CuSrF4 (I4/mcm, No. 140), substitutional O impurity at the F site (O_F), 1 out of 16 | B1WC | theoretical largest gap near EF: 2.372 eV | theoretical HOMO-LUMO gap: 1.884 eV | total spin moment per cell: 3 μ_B | maximum local spin moment: 0.768 μ_B
ordered Sn0.5Ge0.125Si0.375 (Amm2, No. 38) | r²SCAN | theoretical largest gap near EF: 0.222 eV | theoretical HOMO-LUMO gap: 0.222 eV
MoWAs2Br2 (P3m1, No. 156), neutral Mo antisite on the W site (Mo_W), 24 atoms/cell | HSE06+D3(BJ) | theoretical largest gap near EF: 1.084 eV | theoretical HOMO-LUMO gap: 1.084 eV
Ru2SrO6 (P-31m, No. 162) | r2SCAN0 (remark: doubtful) | theoretical largest gap near EF: 0.765 eV | theoretical HOMO-LUMO gap: 0.765 eV [experimental value: band gap = 0.4 eV (single crystal, 10 K, Ru L3 RIXS)]
2H-CuYO2, substitutional Ru impurity at the Y site (Ru_Y), 1 out of 8 | TPSSh (remark: doubtful: the run may have ended in a false, metastable or unconverged electronic or spin state) | theoretical largest gap near EF: 1.594 eV | theoretical HOMO-LUMO gap: 0.000 eV [experimental value: undoped CuYO2 (phase not stated): optical gap = 3.5 eV]
CdZnS2 (Pmm2) | HSE | theoretical largest gap near EF: 2.509 eV | theoretical HOMO-LUMO gap: 2.509 eV
CaSrBa2Se4 (P2/m, No. 10) | HSE | theoretical largest gap near EF: 2.792 eV | theoretical HOMO-LUMO gap: 2.792 eV
baddeleyite-type TiO2, substitutional Sc impurity at the Ti site (Sc_Ti), 1 out of 8 | GGA-PBEsol | theoretical largest gap near EF: 2.393 eV | theoretical HOMO-LUMO gap: 0.000 eV [experimental value: undoped TiO2 (phase not stated): band gap = 3.2 eV (pure)]